| Compound | Space group | System | Functional | V/N [Å^3/atom] | measured |
|---|---|---|---|---|---|
| CdZnO2 | Pmc21 | Pm order with 67% unlike pairs | PET-MAD-S 1.6+D3(BJ) (machine-learned potential) | 14 | - |
| NbCr2RuCN | #6 | - | DFT (PBE) | 11 | - |
| HfSnO4 | #65 | biaxially strained by +2% in the (001) plane | DFT (PBE) | 13 | - |
| Sr2TiN2Br2 | #139 | under 10 GPa pressure | DFT (PBE) | 18 | - |
| GaAlB2N4 | #156 | - | DFT (PBEsol) | 8 | - |
| Fe7Co | P2/m | - | DFT (PBE) | 11 | - |
| MgSiO3 | #8 | - | rigid-ion Morse (force field) | 10 | MgSiO3 (Pbca): volume = 10.41 Å³/atom (diffraction) |
| beta-Si3N4 | - | initial structure: P63/m | DFT (r2SCAN) | 10 | volume = 10.39 Å³/atom (150 K, diffraction) |
| CrNbO4 | #119 | biaxially strained by +1% in the (110) plane | DFT (r2SCAN) | 12 | - |
| ZnAl2S4 | #227 | - | DFT (PBE) | 18 | volume = 17.88 Å³/atom (diffraction) |
| auricupride (AuCu3) | - | under 16 GPa pressure | DFT (PBE) | 12 | AuCu3 (Pm-3m) at ambient pressure: volume = 13.08 Å³/atom (diffraction) |
| TaW6 | #12 | - | DFT (r2SCAN) | 16 | - |
| Cs2HgGeBr6 | #123 | biaxially strained by -1% in the (001) plane | DFT (PBEsol) | 33 | - |
| Sr2MgWO6 | #87 | under uniaxial strain of +1.6% in the [001] direction | PET-OMat-S (machine-learned potential) | 13 | - |
| AuSbSSe | R3m | at 1 GPa | DFT (PBEsol) | 27 | - |
| TaCr5N6 | #187 | under 3 GPa pressure | PET-OMAD-S (machine-learned potential) | 8 | - |